NiAs-type MgSe [P63/mmc], -0.75% biaxial strain in the (0001) plane
functional: r2SCAN+D3(BJ)
V/N: 19.8 A^3/atom

trigonal ZrSn2S3Se3 [#156], uniaxial strain ε = -0.75% along [11-20]
functional: LDA
V/N: 22.9 A^3/atom

rock-salt YSb [Fm-3m]
functional: GGA-PBEsol
V/N: 28.6 A^3/atom
experiment: volume 29.28 Å³/atom (diffraction)

orthorhombic Nb5Bi [#65]
functional: GGA-PBEsol
V/N: 18.5 A^3/atom

MgHf2Zn [P4mm]
functional: HSE
V/N: 20.4 A^3/atom

tetragonal Ba2Zn [#140]
functional: LDA
V/N: 38.3 A^3/atom

monoclinic ordered Sn0.25Si0.625Ge0.125 [#6]
functional: GGA-PBEsol
V/N: 23.7 A^3/atom

monoclinic ordered CdBr1.5Cl1.5 [#5], at a pressure of 0.5 GPa
functional: PET-OMAD-S (machine-learned potential)
V/N: 30.0 A^3/atom

rhombohedral Li2Zn3Al [#166]
functional: N12
V/N: 15.6 A^3/atom

hexagonal ordered W0.25Mo0.75C [#187]
functional: GGA-PBEsol
V/N: 10.2 A^3/atom

orthorhombic Ba2Zn2GePb [#38]
functional: r2SCAN+rVV10
V/N: 29.8 A^3/atom

monoclinic PtAu2 [#12]
functional: CHGNet 0.3.0 (machine-learned potential)
V/N: 17.3 A^3/atom

orthorhombic Na3HF2 [#71], uniaxial strain ε = +1.6% along [001]
functional: r²SCAN
V/N: 12.7 A^3/atom

rhombohedral TiAl5 [#167]
functional: MS1
V/N: 16.3 A^3/atom

Ta2Si [I4/mcm]
functional: GGA-PBEsol
V/N: 15.8 A^3/atom

monoclinic Sn3SSe2 [#15]
functional: r²SCAN
V/N: 26.3 A^3/atom